Calculated properties

| formula | space group | case | method | remark | result | observed |
|---|---|---|---|---|---|---|
| Co2InBi2 | P2_1/m | - | WC | doubtful | density of electronic states g(E) within roughly 0.2 eV on either side of the Fermi level 0.829 states/eV per atom | - |
| NiPtIr12 | P-1 | - | PET-OMat-S (machine-learned potential) | - | enthalpy of formation 0.01 eV/atom | - |
| Ni5AgIn9 | P31m | -1% biaxial strain in the (0001) plane | MACE-MPA-0 (machine-learned potential) | - | volume per atom 18.8 Å³/atom | - |
| W3Ru3AgAl | Pmm2 | - | PET-MAD-S 1.6 (machine-learned potential) | doubtful: the cell is unstable against strain in DFT | bulk elastic modulus 217 GPa | - |
| AuAgPd2In | R3m | - | DFT-PBEsol | - | volume per atom 16.8 Å³/atom | - |
| Ag2Ge3 | P6_3/mmc | - | PET-OMAD-S (machine-learned potential) | without LO-TO splitting | maximum zone-center phonon frequency (no LO-TO splitting) 194 cm-1 | - |
| MoO3 | P6/mmm | - | DFT-PBEsol | - | volume per atom 10.5 Å³/atom | MoO3 (Pnma): volume = 12.69 Å³/atom (diffraction) |
| Dy2BiO2 | I4/mmm | under an applied pressure of 10 GPa | WC | - | total magnetic moment per atom 1.98 Bohr magnetons per atom | - |
| BaSnBi2 | Cmcm | - | DFT-PBEsol | - | volume per atom 33.6 Å³/atom | - |
| Bi3SbSeTe5 | R3m | (0001)-plane biaxial strain: +3%, cell clamped out of plane | HSE06+D3 | - | calculated VBM–CBM gap 0.74 eV | - |
| Ru2Co3Ni2 | R3m | - | SevenNet-0 (machine-learned potential) | not the ground state; without LO-TO splitting | maximum zone-center phonon frequency (no LO-TO splitting) 313 cm-1 | - |
| CdIrNiGa | F-43m | - | DFT-PBEsol | without LO-TO splitting | maximum zone-center phonon frequency (no LO-TO splitting) 205 cm-1 | - |
| γ′-TiNi3 | - | - | TPSS | doubtful: the average over energy may be far from the value at the Fermi level itself, and can even change the other way | density of electronic states g(E) within roughly 0.2 eV on either side of the Fermi level 0.501 states/eV per atom | - |
| Sr3In2O5Se | P4/mmm | - | DFT-r2SCAN | - | lowest optical-branch frequency at the BZ center (negative for an imaginary mode) -76.37 cm-1 | - |
| Ag3Rh3Ir6Al4 | Cm | - | DFT-HSE06 | - | density of electronic states g(E) within roughly 0.4 eV on either side of the Fermi level 0.580 states/eV per atom | - |
| SrCu | P6_3/mmc | - | DFT-PBEsol | - | density of electronic states g(E) within roughly 0.2 eV on either side of the Fermi level 0.571 states/eV per atom; modulus of rigidity (Hill average) 12.74 GPa; VRH Young's modulus 32.92 GPa; elastic stiffness c11 59.65 GPa; elastic stiffness c12 24.78 GPa; elastic stiffness c13 10.82 GPa | - |